Computed values

- tetragonal FeCo2Ni in #123: LDA (remark: without LO-TO splitting) top optical phonon 296 cm⁻¹
- ScTaC2 in R-3m, +1.6% biaxial strain in the (0001) plane: PBEsol (remark: without LO-TO splitting) top optical phonon 698 cm⁻¹
- trigonal Ga2AlPAs2 in #156, +2.4% uniaxial strain along [0001]: PBE (remark: without LO-TO splitting) top optical phonon 395 cm⁻¹
- B2 LaZn, -3% biaxial strain in the (111) plane: LDA (remark: without LO-TO splitting) top optical phonon 138 cm⁻¹
- Nb4VC2N3 in Cm: PET-OMat-S (machine-learned potential) (remark: without LO-TO splitting) top optical phonon 648 cm⁻¹
- CoNi2B3 in Amm2: SevenNet-l3i5 (machine-learned potential) (remark: without LO-TO splitting) top optical phonon 773 cm⁻¹
- Zr2CN in P4/mmm: r²SCAN (remark: without LO-TO splitting) top optical phonon 512 cm⁻¹
- hexagonal Mg5Co9As7 in #174: PET-OMat-S (machine-learned potential) (remark: without LO-TO splitting) top optical phonon 315 cm⁻¹
- rock-salt NbC in Fm-3m: SevenNet-l3i5 (machine-learned potential) (remark: without LO-TO splitting) top optical phonon 457 cm⁻¹ [experiment: zone-centre TO phonon 17 THz (zone-centre optical mode, TO and LO not distinguished)]
- tetragonal Co2GaAl in #123, +3% uniaxial strain along [110], other dimensions held: PBEsol (remark: without LO-TO splitting) top optical phonon 353 cm⁻¹
- Sb2Se2Te, free-standing 2D crystal, -1.5% biaxial strain in its plane: r²SCAN (remark: without LO-TO splitting) top optical phonon 207 cm⁻¹
- rhombohedral zinc tin nitride in #160: PBE+D3(BJ) (remark: without LO-TO splitting) top optical phonon 616 cm⁻¹
- hexagonal RuIr in #187, -2.4% biaxial strain in the (0001) plane: PBE (remark: without LO-TO splitting) top optical phonon 212 cm⁻¹
- rhombohedral B3AlP2As2 in #160: PET-OMat-S (machine-learned potential) (remark: without LO-TO splitting) top optical phonon 754 cm⁻¹
- zincblende cadmium telluride, +0.8% uniaxial strain along [001]: r²SCAN (remark: without LO-TO splitting) top optical phonon 136 cm⁻¹ [experiment: unstrained CdTe (F-43m): highest zone-centre phonon 141 cm⁻¹ (Raman scattering)]
- orthorhombic TiMo3 in #65: EAM (force field) (remark: without LO-TO splitting) top optical phonon 292 cm⁻¹
- Al2CS in R3m: PBE (remark: without LO-TO splitting) top optical phonon 718 cm⁻¹
- SD-Li2PNO2, +3% biaxial strain in the (010) plane, other dimensions held: r²SCAN (remark: without LO-TO splitting) top optical phonon 1076 cm⁻¹
- In2SeS, free-standing 2D crystal: AM05 (remark: without LO-TO splitting) top optical phonon 276 cm⁻¹
- orthorhombic Sr3ZnHF7 in #38: SevenNet-0 (machine-learned potential) (remark: without LO-TO splitting) top optical phonon 904 cm⁻¹
- orthorhombic FeCoNi2 in #51: MACE-MPA-0 (machine-learned potential) (remark: without LO-TO splitting) top optical phonon 256 cm⁻¹
- boron phosphide, free-standing 2D crystal: MACE-MPA-0+D3(BJ) (machine-learned potential) (remark: without LO-TO splitting) top optical phonon 634 cm⁻¹
- w-aluminum nitride: PBE (remark: without LO-TO splitting) top optical phonon 706 cm⁻¹ [experiment: AlN (F-43m): highest zone-centre phonon 646 cm⁻¹ (film, infrared spectroscopic ellipsometry)]
- NaKNb2O6 in R3: SevenNet-l3i5 (machine-learned potential) (remark: without LO-TO splitting) top optical phonon 883 cm⁻¹
- tetragonal hafnium orthosilicate in #113: PBE (remark: without LO-TO splitting) top optical phonon 849 cm⁻¹ [experiment: HfSiO4 (I41/amd): highest zone-centre phonon 1022 cm⁻¹ (powder, Raman spectroscopy)]
- NaAu in Fd-3m: PET-OMat-S (machine-learned potential) (remark: without LO-TO splitting) top optical phonon 189 cm⁻¹
- cubic rhenium ditelluride in #205: rVV10 (remark: without LO-TO splitting) top optical phonon 164 cm⁻¹
- CdBrI, free-standing 2D crystal, -0.8% biaxial strain in its plane: PBEsol (remark: without LO-TO splitting) top optical phonon 166 cm⁻¹
- CeOS in F-43m: LDA (remark: without LO-TO splitting) top optical phonon 334 cm⁻¹
- tetragonal TaVC2 in #123: SevenNet-0 (machine-learned potential) (remark: without LO-TO splitting) top optical phonon 576 cm⁻¹
- HfNbC2 in P4/mmm: PBE (remark: without LO-TO splitting) top optical phonon 610 cm⁻¹
- Y2Al3B3N8 in Pm: PET-OMat-S+D3(BJ) (machine-learned potential) (remark: without LO-TO splitting) top optical phonon 1111 cm⁻¹